DFT results

crystal; symmetry; functional; volume per atom [Å³/atom]; observed
AgMn3Cl8; C2/m; r2SCAN+U+rVV10; 22.9; -
C5H5CoN2S2; P21/c, #14; r2SCAN+rVV10; 11.6; volume = 12.05 Å³/atom (150 K, diffraction)
Cu6OF11; P1, #1; DFT-r2SCAN; 11.1; -
ordered V3Ga0.25Al0.75; Pmmm, #47; DFT-r2SCAN; 13.8; -
CaCdF4; P4/mmm, #123; DFT-r2SCAN; 13.2; -
Zr2CrRh; P4/mmm, #123; DFT-r2SCAN; 17.5; -
Sr2PdSi2; C2/m, #12; DFT-r2SCAN; 25.1; -
TaW; C2/m, #12; DFT-r2SCAN; 16.8; -
Cu3Cr9Se16; R3m, #160; DFT-r2SCAN; 20.3; -
ordered Hf0.25Ti0.75As; P3m1, #156; DFT-r2SCAN; 17.9; -
Rb4CePa3O12; Im-3m; DFT-r2SCAN; 16.9; -
BaCu3Mn4O12; Im-3, #204; r2SCAN+U; 10.0; -
U4P3Se; Pmmm, #47; DFT-r2SCAN; 23.6; -
Li3CrF6; Pna21, #33; r2SCAN+U; 9.9; -
Sn2AsS; R-3m, #166; DFT-r2SCAN; 23.9; -
Ti3NiPd2; Cmmm, #65; DFT-r2SCAN; 14.8; -